Computed values

Q: What does DFT-r2SCAN give for ThGeO4 (I41/amd)?
A: The atomic volume is 14 Å3/atom.
When ThGeO4 (I41/amd) is measured, the volume is 14.24 Å³/atom (diffraction).

Q: What does DFT-r2SCAN give for CdPt₄Ce (F4̄3m, cubic)?
A: The ρ is 15.60 g/cm^3, the decomposition energy ΔEd (compound minus competing phases) is -77 meV atom⁻¹, the atomization energy per atom is 5.51 eV/atom and the density of states at the Fermi level is 0.75 per eV per atom.